First-principles data

* monoclinic Na₂MoO₄ (sodium molybdate) [C2/m, no. 12]: DFT-PBEsol volume 14.4 Å³ per atom; vs experiment: Na2MoO4 (Fd-3m): volume 13.50 Å³/atom (298 K, diffraction)
* ScF3 [Pm-3m]: DD-r2SCANH calculated band gap Eg 13.03 eV
* HfO2: monoclinic HfO2 with 1 Si and 2 H added, and 1 Hf and 1 O removed, in charge state −2, structure e6808a: PBEsol E_rel (start = 0) -1.44 eV
* orthorhombic MgZr₂As₃ (magnesium zirconium arsenide) [Immm, no. 71]: DFT-r2SCAN calculated band gap Eg 0.00 eV